Hf3S3Te2Se, sheet
functional: CHGNet 0.3.0 (machine-learned potential)
remark: doubtful: the cell and its end members may not have kept one structure
mixing energy relative to isostructural HfSTe and HfSSe sheets: -4.140 meV atom⁻¹

Si3GeSn2 (100) surface (space group Imm2), film thickness: 6.1 Å, termination: H
functional: DFT-PBEsol
EA: 3.8 eV

β-trisilicon tetranitride (space group P63/m), neutral native N interstitial, N-rich case, periodic cell with 28 atoms
functional: DFT-PBEsol
remark: doubtful
formation energy E_f: 5.0 eV

Li3LaCSe (space group P3m1)
functional: DFT-PBE
volume: 16 Å3/atom

dicesium trisulfide (space group Cc)
functional: HSE06@PBE
calculated max. energy gap near EF: 2.399 eV
calculated energy separation between the highest filled and lowest empty states: 2.399 eV

niobium digermanide (0001) surface (space group P6222), 11.4-Å-thick slab
functional: PBE+rVV10L
electronic DOS in a window of about ±0.2 eV centered on the Fermi energy: 0.777 states/eV per atom

LiIr (space group P-6m2)
functional: SevenNet-l3i5 (machine-learned potential)
volume: 14 Å3/atom
measured: volume = 13.36 Å³/atom (diffraction)

tetragonal hafnium(IV) oxide (100) surface, 3.6-Å-thick slab
functional: vdW-DF-cx
ionisation energy: 6.2 eV

Cd5MgS5Se (10-10) surface (space group P31m), 12.4-Å-thick slab
functional: r²SCAN+D3(BJ)-ATM
ionisation energy: 6.4 eV

LaYGeI2 (space group R3m), 2D form, number of layers: 1
functional: DFT (LDA)
remark: doubtful
EA: 4.9 eV

delafossite copper indium oxide (11-20) surface (space group R-3m), 5.0-Å-thick slab
functional: CHGNet 0.3.0 (machine-learned potential)
specific surface energy: 0.5 J m⁻²

3R-TaSe2 (space group R3m), sheet, 4 layers
functional: r²SCAN+rVV10
vacuum work function: 5.6 eV
measured: TaSe2 (P63/mmc): work function = 5.5 eV (film, 4 layers, in-situ ultraviolet photoemission)